We ran revTPSS on the neutral copper interstitial in ordered Mg0.5Cd0.5SnO3 [R3] (40-atom supercell, elemental reference states) (remark: doubtful: it includes the strain energy of another functional's geometry) and found that its ΔEf is 3.41 eV. We ran PBEsol on SiC [P63/mmc] and found that its mean atomic volume is 8.4 Å³ per atom. Experimentally, SiC (R3m) has a volume of 10.36 Å³/atom (diffraction). When Al2Ga2Sb3Bi [Pmm2] is calculated with PBEsol, the bulk elastic modulus is 49 GPa. When neutral antisite gallium on the zinc sublattice in defect chalcopyrite zinc gallium telluride (periodic cell with 35 atoms) is calculated with PBE, the avg. 1NN radial relaxation around the defect (+ outward, − inward) is 0.030 angstrom and the maximum atomic displacement in the host lattice is 0.043 angstrom. When the (0001) surface of quartz-type germanium dioxide (7.7 Å thick film) is calculated with rev-vdW-DF2, the E_vac − E_VBM is 8.37 eV. We ran PBEsol on a neutral V vacancy (next to 2 Ni, 8 Pt and 2 V) in VPtNi [Pmmm] (36-atom cell) and found that its avg. 1NN radial relaxation around the defect (+ outward, − inward) is -0.033 angstrom and its maximum atomic displacement in the host lattice is 0.120 angstrom. We ran r2SCAN on the (10-11) surface of Ca2P [R-3m] (7.1 Å film) and found that its DOS near EF (about ±0.2 eV) is 0.389 states/eV per atom. We ran PBEsol on a neutral O interstitial in Hg2MgTe3 [P3m1] (24-atom cell, from the pure elements) and found that its ΔEf is -1.42 eV. When TaWMo2 [Fm-3m] is calculated with PBE, the bulk elastic modulus is 256 GPa. When B11 ZrAg [P4/nmm] is calculated with rev-vdW-DF2, the DOS near EF (about ±0.2 eV) is 0.576 states/eV per atom and the average vF is 4.841 10⁵ m/s. We ran r2SCAN on Sn substituting for Sc in TlScS2 [P63/mmc] (under +1% of biaxial strain in the (0001) plane, 1 in 8) and found that its ΔE_sub is 4.85 eV. We ran PBEsol on a film with its surfaces parallel to the (001) planes of TiSi (titanium monosilicide) (roughly 10 Å in thickness, outermost Si sites occupied by V) and found that its net magnetization is 0.13 μ_B/atom. We ran PBE on the (11-20) surface of ordered In0.5Al0.5P0.5Sb0.5 [P3m1] (6.4 Å thick film) and found that its E_vac − E_VBM is 4.92 eV. When the (010) surface of Al2GaAs3 [Imm2] (12.2 Å thick film) is calculated with PBE, the electron affinity χ is 4.11 eV. We ran vdW-DF on the neutral hydrogen interstitial in ordered Mo0.5W0.5Se2 [P-6m2] (periodic cell with 24 atoms) (remark: doubtful) and found that its cell spin magnetic moment is 0.306 Bohr magnetons and its maximum local spin moment is 0.065 Bohr magnetons. We ran LDA on a cadmium-on-aluminum substitution (site 1 of 4) in ordered AlSe0.25S0.75 [P3m1] (sublattice concentration 1/16) (remark: doubtful: the moment doesn't fit the electron count, so bands are partly filled on this k-mesh) and found that its cell spin magnetic moment is 0.505 Bohr magnetons and its maximum local spin moment is 0.027 Bohr magnetons. When a chlorine-on-tellurium substitution (6-fold site) in a sheet of GeIn2Te4 (x_Cl = 6.25%) is calculated with WC, the DOS near EF (about ±0.4 eV) is 0.241 states/eV per atom. When B2 cobalt monosilicide is calculated with vdW-DF, the DOS near EF (about ±0.2 eV) is 0.886 states/eV per atom, the average vF is 2.503 10⁵ m/s, the near-EF spin polarization is -54.64 % and the maximum local spin moment is 0.490 Bohr magnetons. When La substituting for K in KAu4Sn2 [I4/mcm] (1 in 4) is calculated with r2SCAN, the DOS near EF (about ±0.4 eV) is 0.341 states/eV per atom. When an isolated sheet of Bi2Te2Se [R-3m] (1-layer-thick film) is calculated with HSE06@PBE, the calculated min. direct gap is 1.711 eV. Experiment gives bulk Bi2Te2Se (R-3m) a band gap of 0.29 eV (maximum of Bi2Te3-Bi2Se3 solid solutions, near this composition). When a neutral platinum vacancy (next to 2 Cu and 10 Pt) in Pt7Cu [Fm-3m] (supercell size: 32 atoms, chemical potential limit: Pt-rich) is calculated with PBE, the ΔEf is 1.21 eV. When a film with its surfaces parallel to the (110) planes of InN (indium nitride) (thickness ≈ 8 Å) is calculated with PBE+D3(BJ), the work function is 4.43 eV. We ran PBE+D3 on a film with its surfaces parallel to the (110) planes of Ca (calcium) (roughly 14 Å in thickness, outermost Ca sites occupied by Mg) (remark: doubtful: the cell isn't fully relaxed) and found that its DOS near EF (about ±0.2 eV) is 0.980 states/eV per atom. We ran PBE on a sheet of CoSBr and found that its work function is 5.72 eV. When ordered Hf0.5Zr0.5Se2 [P2/m] is calculated with PET-OMat-S+D3(BJ) (machine-learned potential), the bulk elastic modulus is 41 GPa. When AlB3P2As2 [R3m] is calculated with LDA (remark: without LO-TO splitting), the ω_max(Γ) is 757 cm^-1. We ran rVV10 on PdTaNbSe6 [Cm] and found that its E_form is -0.64 eV atom⁻¹. We ran LDA on the (11-20) surface of In2CS [R3m] (5.8 Å film) and found that its E_vac − E_VBM is 4.98 eV. When a cesium-on-potassium substitution in KIn4 [I4/mmm] (sublattice concentration 1/5) is calculated with PBE, the DOS near EF (about ±0.4 eV) is 0.378 states/eV per atom. We ran PBE on the (0001) surface of α-gallium oxide (6.8 Å thick film) and found that its surface energy per unit area is 0.83 J m⁻². We ran PBEsol on the (010) surface of Fe2Co [Fmmm] (9.9 Å thick film) and found that its ⟨dNN⟩ is 2.395 angstrom, its vertical distance between the film's topmost and bottommost nuclei is 7.983 angstrom and its separation of the closest pair of atoms is 2.345 angstrom. We ran r2SCAN on the (110) surface of L21 MnNi2Sb (8.4 Å thick film) and found that its net magnetization is 1.13 μ_B/atom.